Calculated properties

When Ge2SeSn2Te3 (space group Cm, No. 8) (uniaxial [001] strain of -1.5%) is calculated with r2SCAN, the atomic volume is 29 Å³/atom.
When AlInO3 (space group P63/mmc, No. 194) (biaxially strained by +1% in the (0001) plane) is calculated with PBEsol, the (0001) out-of-plane strain is -0.879 %.
When body-centered cubic gold is calculated with LDA, the electronic DOS in a window of about ±0.2 eV centered on the Fermi energy is 0.268 states/eV per atom, the Fermi-surface average of vF is 14.62 10⁵ m/s and the energy relative to the face-centred cubic (fcc) structure is 13.82 meV/atom.
When NbO8Ti3 (space group P2/m, No. 10) (biaxially strained by -1.5% in the (100) plane) is calculated with PBE, the lattice parameter a is 4.792 Å, the b lattice parameter is 2.938 Å, the c-axis length is 9.277 Å, the theoretical density is 4.634 g/cm3, the average nearest-neighbor distance is 1.971 Å and the minimum distance from O to its nearest neighbors is 1.936 Å.
We ran PBEsol on AlGa4In2ScSe12 (space group P1, No. 1) (biaxially strained by +1.5% in the (010) plane) and found that its lattice parameter a is 7.904 Å, its b lattice parameter is 8.312 Å, its c-axis length is 8.619 Å, its theoretical density is 5.351 g/cm3, its average nearest-neighbor distance is 2.506 Å and its minimum distance from Ga to its nearest neighbors is 2.433 Å.
We ran PET-OMat-S (machine-learned potential) on AlCoPtNi (space group Pmmm) (-1% uniaxial strain along [001]) and found that its elastic strain energy is 0.507 meV/atom and its uniaxial tensile stress (negative in compression) is -1.274 GPa.
We ran PBE on AsIn2Sb (space group Pmc21, No. 26) and found that its calculated electronic band gap is 0.0 eV. Measurements on InAs0.50Sb0.50 (alloy, zinc blende, F-43m) find a band gap of 0.11 eV (film, 5 K, magneto-infrared transmission).
We ran PBE on As5Ta3 (space group Pmmm, No. 47) and found that its electronic DOS in a window of about ±0.2 eV centered on the Fermi energy is 0.559 states/eV per atom.
We ran PET-MAD-S 1.6 (machine-learned potential) on Ga2S2Se (space group Imm2, No. 44) (biaxially strained by +1.2% in the (100) plane) and found that its elastic strain energy is 1.674 meV/atom and its average in-plane stress (tensile positive) is 0.935 GPa.
We ran AM05 on K2O6SbTa (space group Fm-3m, No. 225) and found that its K0 is 169 GPa.
When CaH2GeO4 (space group I-42d) (at 3 GPa) is calculated with PBEsol, the atomic volume is 10 Å³/atom.
We ran PET-OMat-S (machine-learned potential) on Ba2ZrTiO6 (space group Pmm2) (+0.75% shear strain between [001] and [100]) (remark: doubtful: the cells may differ in a second way, such as a distortion that only some of them made, so their differences needn't come from the stated change) and found that its elastic strain energy is -5.175 meV/atom and its τ is 0.052 GPa.
We ran PBEsol on alpha-tungsten diphosphide (biaxially strained by +1% in the (100) plane) and found that its lattice parameter a is 8.447 Å, its b lattice parameter is 3.181 Å, its c-axis length is 7.527 Å, its theoretical density is 9.289 g/cm3, its average nearest-neighbor distance is 2.385 Å and its minimum distance from P to its nearest neighbors is 2.190 Å. Experimentally, WP2 (alpha, monoclinic OsGe2-type, C2/m) has a = 8.49, b = 3.162, c = 7.456 Å (single crystal, single-crystal X-ray diffraction, on the paper's own axes). Experimentally, unstrained WP2 (α, C2/m) has a density of 9.3 g/cm³.
When Ge7Sn (space group Cm) is calculated with PBE+D3, the atomic volume is 25 Å³/atom.
When Al6TaW (space group P4/mmm, No. 123) is calculated with r2SCAN+SOC, the atomic volume is 15 Å³/atom.
When a 2D form of bismuth sulfide (Bi2S3) is calculated with r2SCAN, the CBM depth below vacuum is 5.3 eV.